DFT results

| crystal | space group | case | method | remark | result | expt. |
|---|---|---|---|---|---|---|
| wurtzite InP | - | - | HSE06 | - | theoretical band gap 1.40 eV | InP (P63mc): band gap = 1.42 eV (nanostructure, 300 K, photoluminescence) |
| In3GaTe2S2 | P3m1 | +1.5% biaxial strain in the (0001) plane | r2SCAN+D3(BJ) | - | average volume per atom 30.3 Å^3/atom | - |
| zinc-blende SiGe | - | - | MS2 | - | average volume per atom 21.4 Å^3/atom | - |
| 3C-SiC | - | +2.4% strain along [001], no Poisson relaxation | WC | - | electron effective mass m* 0.29 m_0 | unstrained SiC (zincblende, F-43m): electron mass = 0.31 m_e |
| LaNbSe₄ | P4̄m2, No. 115 | - | r²SCAN | - | N(E) within ~0.2 eV of E_F 0.186 states/eV per atom | - |
| SrMg₂P₂ | P3̄m1, No. 164 | lattice fixed to that of SrMg₂As₂ | GGA-PBE | - | ⟨d_NN⟩ 2.794 Å; mean P-site bond distance (CN = 4) 2.681 Å | - |
| ZnCdGaIn3O8 | R3m | - | r2SCAN+D3(BJ) | without LO-TO splitting | highest phonon wavenumber at q = 0 (without LO–TO splitting) 663 cm⁻¹ | - |
| Ga₃AlN₄ | R3̄m, No. 166 | biaxially strained by +0.75% in the (0001) plane | PET-OMat-S (machine-learned potential) | - | average volume per atom 9.5 Å^3/atom | - |
| SiO₂ | C2/c, No. 15 | uniaxial strain ∥ [001]: -1.5% | GGA-PBE | - | largest O–ligand distance in the first coordination shell 1.628 Å | - |
| B2 ScRu | Pm3̄m, No. 221 | uniaxial strain ∥ [001]: -2.4% | MACE-MPA-0 (machine-learned potential) | - | average volume per atom 16.4 Å^3/atom | unstrained ScRu (Pm-3m): volume = 16.43 Å³/atom (diffraction) |
| Ti₂Ni₂InP | R3m, No. 160 | lattice fixed to that of Ti₂Ni₂AlP | GGA-PBE | - | B_0 179 GPa | - |
| CsAsCl₄ | Cmmm, No. 65 | - | PET-OMAD-S (machine-learned potential) | - | lowest zone-center optical phonon frequency (negative if imaginary) -144.7 cm⁻¹ | - |
| L10 MgIn | - | biaxially strained by +1% in the (110) plane | PET-OMat-S (machine-learned potential) | doubtful: it relaxed to a cell whose proportions differ from the given one's by over 8%; without LO-TO splitting | highest phonon wavenumber at q = 0 (without LO–TO splitting) 182 cm⁻¹ | - |
| NbWGe2Si2 | Amm2 | - | PET-OMat-S (machine-learned potential) | - | G_VRH 124.9 GPa; E_VRH 299.0 GPa; VRH Poisson's ratio 0.197; longitudinal sound velocity v_l (polycrystalline) 6.143 km s⁻¹; v_t (polycrystal) 3.774 km s⁻¹; Debye temperature from elastic constants 501.8 K | - |
| Cs₂ClBr | P4/mmm, No. 123 | biaxially strained by +1.5% in the (001) plane | GGA-PBEsol | - | electron effective mass m* 0.32 m_0 | - |
| InAlSb2 | P-4m2 | - | HSE06 | - | theoretical minimum direct energy gap 1.149 eV | - |
| TaSe₂ | - | two-dimensional crystal, biaxial in-plane strain ε = +1.2% | r²SCAN | - | vacuum work function 5.58 eV | - |
| B2 TiFe | - | - | revPBE | doubtful | N(E) within ~0.2 eV of E_F 0.279 states/eV per atom; mean Fermi velocity ⟨v_F⟩ 3.939 10⁵ m/s | - |
| SnS2 | - | sheet, +0.75% biaxial strain in its plane | LDA | - | electron affinity 5.45 eV | - |
| BaSrZr₂O₆ | Amm2, No. 38 | - | SevenNet-0 (machine-learned potential) | - | ΔH_f -3.25 eV/atom | - |
| PbSiGe₂ | P3m1, No. 156 | lattice fixed to that of SnSiGe₂ | GGA-PBEsol | - | N(E) within ~0.2 eV of E_F 0.146 states/eV per atom | - |
| MoReMnB₂ | Pnnm, No. 58 | - | GGA-PBE | - | ΔH_f -0.35 eV/atom | - |
| 1T-TiTe₂ | P3̄m1, No. 164 | - | PBE+D3(BJ) | - | average volume per atom 25.0 Å^3/atom | volume = 26.76 Å³/atom (diffraction) |
| InGaCuO₄ | R3m, No. 160 | uniaxial strain ∥ [0001]: +2% | GGA-PBEsol | - | average Poisson strain -0.773 % | - |